Calculated properties

According to GGA-PBEsol, Ni3CoMoSi7 (R3m) has a N(E) within ~0.4 eV of E_F of 0.440 states/eV per atom.
At the GGA-PBE level, a (110) slab of B3 aluminium phosphide (11.7 Å thick) shows an ionisation energy of 5.72 eV.
According to GGA-PBEsol, a (100) slab of ordered Zr0.5Ti0.5O2 (Pmma) (5.8 Å thick) has a mean NN distance of 1.917 angstrom, a distance between the top and bottom atomic planes of the slab of 4.974 angstrom and a shortest interatomic distance of 1.793 angstrom.
According to DFT-LDA, MnP-type PdGe (Pnma) has a N(E) within ~0.2 eV of E_F of 0.259 states/eV per atom.
According to SevenNet-0 (machine-learned potential), TiZrHfN3 (Imm2) has a modulus of rigidity (Hill average) of 107.7 GPa, an isotropic Young's modulus in the Voigt–Reuss–Hill (VRH) scheme of 287.0 GPa, an isotropic Poisson ratio (VRH) of 0.332, a polycrystalline longitudinal sound velocity of 6.975 km/s, a polycrystalline shear wave velocity of 3.497 km/s and a Debye temperature from elastic constants of 520.4 K.
At the DFT-LDA level, RhThSi3 (I4mm) shows a N(E) within ~0.2 eV of E_F of 0.356 states/eV per atom.
At the PET-OMat-S (machine-learned potential) level, a (11-20) slab of Cd2Y (P6/mmm) (5.0 Å thick) shows an E_surf of 0.85 J m⁻².
According to GGA-PBEsol, ordered InGa0.5Al0.5O3 (R3) has a ΔE_f of -2.03 eV/atom.
According to PBE+D3(BJ), an As(Se) center in 1T-titanium diselenide (As doping level: 25%) has a N(E) within ~0.4 eV of E_F of 0.413 states/eV per atom.
According to HSE06 hybrid DFT, Pb3Se2Te (P21/m) has a calculated band-gap energy of 0.86 eV.
At the DFT-LDA level, a (11-20) slab of SnCdPt2 (P-6m2) (4.1 Å thick) shows a calculated band-gap energy of 0.00 eV.
According to GGA-PBE, a V(Pb)^{0} center in PbSnTa6 (Pm-3) (32-atom supercell) (remark: doubtful: the average over energy may be far from the value at the Fermi level itself, and can even change the other way) has a N(E) within ~0.4 eV of E_F of 1.016 states/eV per atom.
At the revPBE level, a thin film exposing the (110) face of zinc(II) oxide (approx. thickness 10 Å, Cd instead of the outermost Zn) shows a CBM depth below vacuum of 4.66 eV.
According to r2SCAN meta-GGA, a (001) slab of NaCl-type barium selenide (16.7 Å thick) has a calculated smallest direct gap of 2.325 eV. In experiments on bulk BaSe (NaCl structure, Fm-3m), the smallest direct gap is 3.66 eV (2 K, at X).
According to PET-OMAD-S (machine-learned potential), YSc2AlN4 (C2/m) (remark: without LO-TO splitting) has a highest Γ-point phonon frequency of 657 1/cm.
According to HSE06 hybrid DFT, a Si(Sn)^{0} center in ordered Si0.5Sn0.5 (P3m1) (36-atom supercell) has a calculated max. energy gap near E_F of 0.747 eV and a calculated E_LUMO − E_HOMO of 0.747 eV.
According to PET-MAD-S 1.6 (machine-learned potential), NbTi3C4 (R-3m) has a bulk modulus B of 247 GPa.
According to DFT-LDA, the (100) surface of ZrSe2 (P21/c) (6.4 Å film) has a WF of 5.35 eV. Measurements on ZrSe2 (P-3m1) find a work function of 5.22 eV (single crystal, (001) face, photoemission).
At the HSE06@PBE level, a (11-20) slab of ordered Cs0.5K0.5Br (P-3m1) (4.7 Å thick) shows a calculated smallest direct gap of 5.448 eV.
At the r2SCAN meta-GGA level, a (110) slab of AlCuCo (F-43m) (7.7 Å thick) shows a N(E) within ~0.2 eV of E_F of 0.467 states/eV per atom, a spin polarization near the Fermi level of -41.97 % and a highest spin moment of any atom of 1.966 μB.
At the GGA-PBE level, a thin film exposing the (100) face of indium bismuthide (approx. thickness 10 Å, As instead of the outermost Bi) shows a N(E) within ~0.2 eV of E_F of 0.289 states/eV per atom.
At the MACE-MPA-0 (machine-learned potential) level, a V(N)^{0} center (next to 1 Al and 5 Sc) in ordered Sc0.75Al0.25N (I4/mmm) (32-atom simulation cell, with respect to the elemental phases) shows a formation enthalpy of 3.29 eV.
At the GGA-PBE level, a Hg(i)^{0} center in Hg3AsSe3SI (P63mc) (36-atom supercell) shows a maximum change in position of a host atom of 0.622 angstrom.
According to PET-MAD-S 1.6 (machine-learned potential), a (111) slab of gold (Fm-3m) (9.4 Å thick) has an E_surf of 0.84 J m⁻². Experimentally, Au (Fm-3m) has a mean surface energy of 1.39 J/m² (polycrystal).
At the GGA-PBEsol level, V substituting for Ti in C54 TiSi2 (Fddd) (8.33% V) shows a N(E) within ~0.4 eV of E_F of 0.348 states/eV per atom.
At the GGA-PBE level, zinc-blende Si0.5Ge0.5 shows a bulk modulus B of 74 GPa.
At the HSE06@PBE level, the (100) surface of InGaTe5 (I-4) (15.9 Å film) shows a CBM depth below vacuum of 4.23 eV.
At the GGA-PBEsol level, a (010) slab of PtIrSi2 (P21/m) (5.3 Å thick) shows a N(E) within ~0.2 eV of E_F of 0.431 states/eV per atom.
At the SevenNet-l3i5 (machine-learned potential) level, ordered Al0.5Ga0.5I3O9 (P3) shows a bulk modulus B of 27 GPa.
According to GGA-PBE, a V(Si)^{0} center (site 3 of 4) in silicon (I-43m) (46-atom simulation cell, with respect to the elemental phases) (remark: doubtful) has a formation enthalpy of 3.65 eV.
At the GGA-PBE level, PbSnZr2Ba4O12 (I4/mmm) shows a calculated band-gap energy of 1.17 eV.
According to r2SCAN meta-GGA, a sheet of SnCuO2 (P4mm) (3 layers) (remark: doubtful: it includes the strain energy of another functional's geometry) has a cleaving energy of -0.02 J m⁻².